Computed values

When unstrained Ca1 P2 Zn2 (P-3m1) is measured, the volume is 19.31 Å³/atom (diffraction).
Task: estimate the DFT-PBEsol result for Ca1 P2 Zn2 (space group P-3m1, no. 164) (+0.75% biaxial strain in the (11-20) plane).
Answer: average volume per atom 18.7 A^3/atom

Task: estimate the SCAN result for an isolated sheet of tungsten(IV) telluride (WTe2) (remark: without LO-TO splitting).
Answer: highest-frequency Γ mode without LO–TO splitting 252 cm-1